C2K2MgO6 (R-3m, No. 166) / HSE (remark: without LO-TO splitting) / highest-frequency Γ mode without LO–TO splitting: 1481 cm⁻¹
Br7Cs3Sn2 (I4/mmm, No. 139) / r2SCAN+rVV10 (remark: without LO-TO splitting) / highest-frequency Γ mode without LO–TO splitting: 149 cm⁻¹
BaBr3Rb (R3c, No. 161) / r2SCAN+rVV10 (remark: without LO-TO splitting) / highest-frequency Γ mode without LO–TO splitting: 136 cm⁻¹
hexagonal GaInO3 (P6_3/mmc, No. 194) / r2SCAN+rVV10 (remark: without LO-TO splitting) / highest-frequency Γ mode without LO–TO splitting: 681 cm⁻¹
Sc2ZrO5 (P-1) / r²SCAN (remark: without LO-TO splitting) / highest-frequency Γ mode without LO–TO splitting: 723 cm⁻¹
BiHgKSe3 (Cmcm, No. 63) / r2SCAN+rVV10 (remark: without LO-TO splitting) / highest-frequency Γ mode without LO–TO splitting: 183 cm⁻¹
BaI2O6 (R3, No. 146) / r²SCAN (remark: without LO-TO splitting) / highest-frequency Γ mode without LO–TO splitting: 803 cm⁻¹
IrI2Cl (C2/m) / r2SCAN+rVV10 (remark: without LO-TO splitting) / highest-frequency Γ mode without LO–TO splitting: 280 cm⁻¹
Ga3O3(PO4) (R3m) / r²SCAN (remark: without LO-TO splitting) / highest-frequency Γ mode without LO–TO splitting: 1136 cm⁻¹
Cs3F6La (R-3, No. 148) / r²SCAN (remark: without LO-TO splitting) / highest-frequency Γ mode without LO–TO splitting: 426 cm⁻¹
Bi2Br4HgSe2 (P2_1/c, No. 14) / GGA-PBEsol (remark: without LO-TO splitting) / highest-frequency Γ mode without LO–TO splitting: 237 cm⁻¹
B6O (R-3m, No. 166) / r²SCAN (remark: without LO-TO splitting) / highest-frequency Γ mode without LO–TO splitting: 1152 cm⁻¹
simmonsite (AlF6LiNa2) / r²SCAN (remark: without LO-TO splitting) / highest-frequency Γ mode without LO–TO splitting: 642 cm⁻¹
BaS2Sn (P2_1/c, No. 14) / r²SCAN (remark: without LO-TO splitting) / highest-frequency Γ mode without LO–TO splitting: 291 cm⁻¹
NbO6TiY (P2_1/c, No. 14) / DFT-LDA (remark: without LO-TO splitting) / highest-frequency Γ mode without LO–TO splitting: 862 cm⁻¹
HfS2 (Pnma) / r2SCAN+rVV10 (remark: without LO-TO splitting) / highest-frequency Γ mode without LO–TO splitting: 406 cm⁻¹ [measured: HfS2 (1T, P-3m1): highest zone-centre phonon = 337.4 cm⁻¹ (single crystal, 300 K, Raman scattering)]